Calculated properties

* monoclinic HfLu4O4Se4 (C2/m): PBEsol mean atomic volume 18.3 Å^3/atom
* monoclinic CoFO3W (P2_1/c): PBE+U lattice constant a 4.622 angstrom, cell parameter along the b axis 5.035 angstrom, cell parameter along the c axis 12.61 angstrom, lattice parameter β (conventional cell) 108.3 °
* InAl2As3 (C222), -1.6% uniaxial strain along [010]: MACE-MPA-0+D3(BJ) (machine-learned potential) strain energy 0.816 meV per atom, uniaxial tensile stress (negative in compression) -0.658 GPa
* monoclinic Ge2N8Si3Sn (Pm), at 15 gigapascals: optB88-vdW (remark: doubtful) hole eff. mass (directional harmonic avg.) 1.814 m0
* hexagonal GaInLu2O6 (P-6m2): PBE mean atomic volume 13.4 Å^3/atom
* tetragonal Hf2LaNaO6 (P4/mmm): PBE mean atomic volume 13.8 Å^3/atom
* HfTe2 (P-3m1), at 2 GPa: PBE+D3(BJ) mean atomic volume 27.0 Å^3/atom
* Fe2CoNi (P4/mmm), +2% biaxial strain in the (001) plane: EAM (force field) mean atomic volume 11.5 Å^3/atom
* Pt3SSe5 (P3m1), +2% biaxial strain in the (0001) plane, other dimensions held: rVV10 theoretical band gap E_g 0.00 eV
* Ge-II: LDA DOS within ~0.2 eV of E_F 0.385 states/eV per atom, average Fermi velocity 14.02 10⁵ m/s, ΔE relative to P63/mmc 172.8 meV per atom
* orthorhombic HfS3Sn (Pnma), -1% uniaxial deformation along [010]: HSEsol theoretical smallest direct gap 1.419 eV
* trigonal S4SnV (P3m1), +0.5% biaxial strain parallel to (0001): PBE+D3(BJ) net magnetization 0.17 μ_B/atom
* orthorhombic Li2MgP (Pnma): MACE-MPA-0 (machine-learned potential) shear modulus (VRH average) 25.41 GPa, Young's modulus E in the Hill approximation 62.82 GPa, frequency of the highest optical mode at Γ in the computed cell 425.1 1/cm, Poisson's ratio (Hill) 0.236, longitudinal wave velocity of the polycrystalline aggregate 6.504 km/s, polycrystalline shear wave velocity 3.822 km/s
* TiTa2Co9 (P4/mmm), at 2.5 GPa: WC DOS within ~0.4 eV of E_F 1.096 states/eV per atom
* tetragonal Al2GeNi9 (P4/mmm): PBE maximum spin magnetic moment on a single atom 0.000 μ_B
* cubic CoFe3 (Pm-3m): revPBE net magnetization 2.34 μ_B/atom [expt.: Fe0.75Co0.25 (alloy, Im-3m): saturation moment per atom = 2.45 μB (magnetization)]